DFT results

1T-TiSe2 (P-3m1), -1% biaxial strain in the (0001) plane; r2SCAN; density of states within about 0.2 eV of the Fermi level: 0.255 states/eV per atom; mean Fermi velocity: 4.204 10⁵ m/s
PtSeTe (P3m1, trigonal), at 2 GPa; vdW-DF2 (remark: doubtful: it relaxed to a cell whose proportions differ from the given one's by over 8%); lowest optical phonon at the zone centre (negative if imaginary): 116.8 cm⁻¹
Zr3WN4 (P-6m2); RPBE; density of states within about 0.2 eV of the Fermi level: 0.395 states/eV per atom
AlGa₂InP₄ (Cm, monoclinic), +2% equibiaxial strain in (010), other strain components zero; PBE; mean distance to the nearest neighbour: 2.433 Å; shortest distance from P to its first shell of neighbours: 2.396 Å; longest distance from P to its first shell of neighbours: 2.603 Å
InSe, atomically thin sheet, -1.6% in-plane uniaxial strain perpendicular to the shortest lattice vector; PBE; electron affinity: 4.52 eV
D022 Al₃Ti, at 4.5 GPa; PET-OMAD-S (machine-learned potential); lowest optical phonon at the zone centre (negative if imaginary): 215.9 cm⁻¹
L10 NiFe (P4/mmm); PBE; volume: 11.4 Å³/atom; vs experiment: volume = 11.49 Å³/atom (diffraction)
Zn₅Mg₃O₈ (Pm, monoclinic), -1% (001) biaxial strain; WC; theoretical band gap: 1.61 eV
CuAu₂ (P-3m1, trigonal), +1.5% (0001) biaxial strain; SevenNet-l3i5 (machine-learned potential); volume: 16.5 Å³/atom
PbSnCaCl₆ (P312, trigonal), +2.4% (0001) biaxial strain; PBEsol; lattice constant a: 7.242 Å; lattice constant c: 5.810 Å; density: 3.642 g/cm³; mean distance to the nearest neighbour: 2.780 Å; shortest distance from Ca to its first shell of neighbours: 2.757 Å; longest distance from Ca to its first shell of neighbours: 2.757 Å
TiSiC2 (P3m1); PET-OMat-S+D3(BJ) (machine-learned potential) (remark: without LO-TO splitting); highest zone-center phonon frequency: 845 cm-1
TiWSi₂ (R-3m, rhombohedral); PET-OMat-S (machine-learned potential); shear modulus (Hill average): 45.80 GPa; Young's modulus (Hill average): 123.5 GPa; elastic constant C11: 199.7 GPa; elastic constant C12: 73.53 GPa; elastic constant C13: 128.6 GPa; elastic constant C33: 169.7 GPa
NbTa₂C₃ (Immm, orthorhombic); r2SCAN (remark: doubtful: it includes the strain energy of another functional's geometry); formation energy: -0.72 eV/atom
FeI₂, atomically thin sheet, ε = +2% along the shortest lattice translation, zero transverse strain; PBEsol; density of states within about 0.2 eV of the Fermi level: 1.157 states/eV per atom; spin polarisation near the Fermi level: -98.67 %; largest spin moment on one atom: 3.365 μB; energy relative to the unstrained cell: 2.068 meV/atom; uniaxial stress, positive in tension: 0.715 N/m
TiHfSi (P63/mmc), -1.2% biaxial strain in the (0001) plane; PBE (remark: doubtful); density of states within about 0.2 eV of the Fermi level: 0.367 states/eV per atom
Ga₂AsSb (P-4m2, tetragonal), at 2 GPa; PET-OMat-S (machine-learned potential); volume: 25.9 Å³/atom